Q: What does PBE+U give for CrV2Ag3O6 (C2/m)?
A: The max. atomic spin moment m_s is 2.940 μB.

Q: What does PBE0 give for Fe2ZnMgF10 (C2) (remark: not the ground state)?
A: The max. atomic spin moment m_s is 4.069 μB.

Task: estimate the DFT-PBEsol result for ZrV (Pm-3m).
Answer: max. atomic spin moment m_s 1.640 μB

In the lab, unstrained NiI2 (C2/m) shows an ordered moment of 1.6 μB (for Ni, 4.2 K).
Q: What does DFT-PBE give for NiI2 (C2/m) (uniaxial ε_[100] = -2.4%, ε_⊥ = 0)?
A: The max. atomic spin moment m_s is 1.262 μB.

Task: estimate the DFT-PBEsol result for Al2FeLa3O9 (Cmmm) (remark: doubtful).
Answer: max. atomic spin moment m_s 1.129 μB

Q: What does DFT-PBEsol give for Ti2VHfO8 (Cmmm)?
A: The max. atomic spin moment m_s is 0.860 μB.

As measured, FeF2 (P42/mnm) has an ordered moment of 4 μB (for Fe, 23 K).
Q: What does DFT-PBE give for rutile FeF2 (P4_2/mnm)?
A: The max. atomic spin moment m_s is 3.512 μB.

Q: What does PBE+U give for Al3FeB6O15 (R3)?
A: The max. atomic spin moment m_s is 4.330 μB.

Q: What does DFT-PBE give for FeTi3Mg2C (Fd-3m)?
A: The max. atomic spin moment m_s is 2.150 μB.

Task: estimate the DFT-PBE result for KNaCr2F8 (Immm).
Answer: max. atomic spin moment m_s 2.763 μB

Q: What does DFT (LDA) give for a nanosheet of CrAgP2Se6 (+3.6% in-plane uniaxial strain perpendicular to the shortest lattice vector)?
A: The max. atomic spin moment m_s is 3.194 μB.

Task: estimate the DFT-PBE result for Al2Ni5Fe4Ta (P4/mmm).
Answer: max. atomic spin moment m_s 2.080 μB

Task: estimate the DFT-r2SCAN result for AgMn3NbO6 (R-3c).
Answer: max. atomic spin moment m_s 4.500 μB

When unstrained CrNaS2 (O3-type layered, rhombohedral, R-3m) is measured, the ordered moment is 3 μB (for Cr, quoted experimental value).
Q: What does DFT-PBE give for O3-type CrNaS2 (under biaxial strain of -1% in the (0001) plane)?
A: The max. atomic spin moment m_s is 2.712 μB.

Task: estimate the DFT-PBEsol result for CoLi4F7 (F-43m).
Answer: max. atomic spin moment m_s 3.125 μB

Q: What does DFT-PBE give for MnMgS2 (Cm) (remark: not the ground state)?
A: The max. atomic spin moment m_s is 4.308 μB.

Q: What does DFT-r2SCAN give for NiMnLi2O4 (Imma)?
A: The max. atomic spin moment m_s is 2.900 μB.

Q: What does PBE+U give for CsFeHfF7 (Cmcm)?
A: The max. atomic spin moment m_s is 3.800 μB.

As measured, unstrained MnPd (CuAuI type, P4/mmm) has an ordered moment of 4.4 μB (for Mn, 298 K, neutron diffraction).
Q: What does LDA (VWN) give for B2 MnPd (Pm-3m) (+1% uniaxial strain along [001])?
A: The max. atomic spin moment m_s is 3.674 μB.

Task: estimate the PBE+U result for MnIrBa2O6 (I4/mmm).
Answer: max. atomic spin moment m_s 4.540 μB

Task: estimate the DFT-r2SCAN result for NdLaH6 (R-3m).
Answer: max. atomic spin moment m_s 2.750 μB

Q: What does PBEsol+U give for CoKO2 (I-4) (under biaxial strain of +0.75% in the (001) plane)?
A: The max. atomic spin moment m_s is 2.801 μB.

Q: What does DFT-r2SCAN give for Ca3RuCrO6 (C2/c)?
A: The max. atomic spin moment m_s is 3.380 μB.

Task: estimate the DFT-PBEsol result for CeB3C3 (R3m) (under biaxial strain of +3% in the (0001) plane).
Answer: max. atomic spin moment m_s 0.240 μB, strain energy 7.417 meV atom⁻¹ and average of the two in-plane principal stresses (tension taken as positive) 3.538 GPa

Task: estimate the DFT-PBEsol result for Al2RuLa3O9 (Cmmm) (remark: doubtful).
Answer: max. atomic spin moment m_s 0.343 μB

Q: What does DFT-HSE06 give for GaOsBa2O6 (Fm-3m) (remark: not the ground state)?
A: The max. atomic spin moment m_s is 2.101 μB.

Q: What does BLYP give for MgMnO2 (C2/m)?
A: The max. atomic spin moment m_s is 4.464 μB.

Task: estimate the DFT-r2SCAN result for NiGaF5 (Cmcm).
Answer: max. atomic spin moment m_s 1.790 μB

Q: What does PBE+U give for Ir2FeSr6O12 (C2/m)?
A: The max. atomic spin moment m_s is 4.240 μB.

Task: estimate the DFT-PBE result for Ti4V4CN7 (Amm2) (remark: doubtful).
Answer: max. atomic spin moment m_s 0.826 μB

Task: estimate the DFT-r2SCAN result for WVO5 (Pmn2_1).
Answer: max. atomic spin moment m_s 0.932 μB

Task: estimate the DFT (LDA) result for MnSrS3 (P6_3mc).
Answer: max. atomic spin moment m_s 2.640 μB